First-principles data

r2SCAN+U+rVV10 predicts that Fe(CO3)(O2) [P1] has a computed energy band gap of 1.55 eV.

hybrid DFT (HSE06) gives Pu4C2Cl5 [Immm] a computed energy band gap of 0.00 eV.

hybrid DFT (HSE06) predicts that triclinic Hg$_{2}$CdO$_{2}$(SeO$_{4}$) [P$\bar{1}$, #2] has a computed energy band gap of 2.68 eV.

hybrid DFT (HSE06) gives tetragonal PdGaCrO$_{6}$ [P4$_{2}$nm, #102] a computed energy band gap of 0.95 eV.

hybrid DFT (HSE06) predicts that cubic cesium sodium indium chloride [Fm$\bar{3}$m, #225] has a computed energy band gap of 4.57 eV. As measured, Cs2NaInCl6 (Fm-3m) has an optical gap of 4.9 eV (powder, UV-vis absorption).

hybrid DFT (HSE06) predicts that monoclinic Tl$_{2}$TcBr$_{2}$F$_{4}$ [C2/m, #12] has a computed energy band gap of 2.86 eV.

r2SCAN+rVV10 predicts that monoclinic Y$_{6}$Sb$_{2}$PTe$_{3}$ [C2/m, #12] has a computed energy band gap of 0.00 eV.

hybrid DFT (HSE06) gives tetragonal Ba$_{2}$NbO$_{4}$ [I4/mmm, #139] a computed energy band gap of 0.00 eV.

hybrid DFT (HSE06) gives monoclinic RbCrGeS$_{3}$ [P2$_{1}$/m, #11] a computed energy band gap of 1.36 eV.

hybrid DFT (HSE06) gives monoclinic PaTe$_{2}$Cl$_{2}$ [C2/m, #12] a computed energy band gap of 0.00 eV.

hybrid DFT (HSE06) predicts that orthorhombic Ce$_{2}$HfTaN$_{5}$ [Cmc2$_{1}$, #36] has a computed energy band gap of 0.74 eV.

DFT (r2SCAN) gives cubic V$_{6}$SiP [Pm$\bar{3}$, #200] a computed energy band gap of 0.00 eV.

hybrid DFT (HSE06) predicts that Cs2Cu3IrF12 [R-3m] has a computed energy band gap of 2.12 eV.

hybrid DFT (HSE06) gives RbYSe2 [R-3m] a computed energy band gap of 2.77 eV.

r2SCAN+rVV10 predicts that monoclinic AgAtCl$_{2}$ [C2/m, #12] has a computed energy band gap of 0.66 eV.

hybrid DFT (HSE06) predicts that orthorhombic BaCaInN [Cmcm, #63] has a computed energy band gap of 0.00 eV.

r2SCAN+U gives rhombohedral sodium manganese trifluoride [R3c, #161] a computed energy band gap of 3.96 eV.

hybrid DFT (HSE06) gives RbAmO2 [P63/mmc] a computed energy band gap of 2.12 eV.

hybrid DFT (HSE06) gives hexagonal potassium antimonide a computed energy band gap of 0.98 eV. As measured, K3Sb (P63/mmc) has a band gap of 1.1 eV (hexagonal, Na3As type, n-type).

hybrid DFT (HSE06) gives BaWTeO5F2 [P21/c] a computed energy band gap of 4.55 eV.

DFT (r2SCAN) gives tetragonal Sc$_{2}$Pt$_{9}$Ga [P4/mmm, #123] a computed energy band gap of 0.00 eV.

DFT (r2SCAN) predicts that MnRh2Ir [I4/mmm] has a computed energy band gap of 0.00 eV.

DFT (r2SCAN) predicts that orthorhombic Mo$_{3}$Cr$_{3}$Ge$_{2}$ [Pmm2, #25] has a computed energy band gap of 0.00 eV.

hybrid DFT (HSE06) predicts that monoclinic Zr$_{2}$OS$_{3}$ [C2/m, #12] has a computed energy band gap of 1.95 eV.

hybrid DFT (HSE06) gives monoclinic LiRuF$_{4}$ [P2$_{1}$/c, #14] a computed energy band gap of 2.83 eV.

hybrid DFT (HSE06) predicts that rhombohedral ThPaO$_{4}$ [R$\bar{3}$m, #166] has a computed energy band gap of 1.39 eV.

hybrid DFT (HSE06) gives monoclinic LiCu$_{3}$Ru$_{2}$O$_{6}$ [C2/m, #12] a computed energy band gap of 1.51 eV.

hybrid DFT (HSE06) predicts that orthorhombic KMgRhF$_{6}$ [Imma, #74] has a computed energy band gap of 3.77 eV.

DFT (r2SCAN) gives orthorhombic Zr$_{2}$CoPd [Amm2, #38] a computed energy band gap of 0.00 eV.

hybrid DFT (HSE06) gives tetragonal BaPuO$_{2}$N [P4/mmm, #123] a computed energy band gap of 2.16 eV.

hybrid DFT (HSE06) gives monoclinic copper germanium sulfide a computed energy band gap of 1.20 eV. Measurements on Cu2GeS3 (Cc) find a band gap of 1.59 eV (exciton photoluminescence).

hybrid DFT (HSE06) predicts that C20H36N4O4P2S4 [P-1] has a computed energy band gap of 3.40 eV.